Zr₃GeO₈ (space group I4̄2m, no. 121), under biaxial strain of +1.6% in the (001) plane by DFT (PBE) => calculated band-gap energy 3.9 eV
Sc6GaC2Bi (space group P4/mmm), +3% uniaxial strain along [001] by DFT (LDA) => average volume per atom 18 A^3/atom
Al2O3 (space group R3m), +0.8% uniaxial strain along [0001] by DFT (PBE) => average volume per atom 9 A^3/atom [measured: unstrained Al2O3 (R-3c): volume = 8.49 Å³/atom (diffraction)]
Li2InSb (space group P4/mmm) by PBE+D3(BJ) => E_f -0.4 eV per atom
rocksalt KCl (space group Fm3̄m, no. 225), at a pressure of 8 GPa by GW (G₀W₀@PBE) => calculated band-gap energy 8.9 eV [measured: KCl (rock salt, Fm-3m) at ambient pressure: band gap = 8.7 eV (mostly low-temperature values)]
GeO₂ (space group P6₂22, no. 180), in the unit cell of TiO₂ by DFT (r2SCAN) => εs 6 [measured: unstrained GeO2 (phase not stated): static permittivity = 7.44 (in the basal plane, 298 K, infrared)]
wurtzite GaBi (space group P63mc), at 2 GPa by DFT (r2SCAN) => average DOS within approximately ±0.2 eV of the Fermi level 0.035 states/eV per atom
Na₉Ga₄ (space group Cmcm, no. 63), under biaxial strain of +3% in the (001) plane by DFT (r2SCAN) => lattice parameter a 5.500 angstrom, b 9.530 angstrom, mass density 2.271 g cm⁻³, average distance from each atom to its closest neighbor 2.899 angstrom, d_min(Ga–first shell) 2.385 angstrom, longest Ga–neighbour distance in the first coordination sphere 2.466 angstrom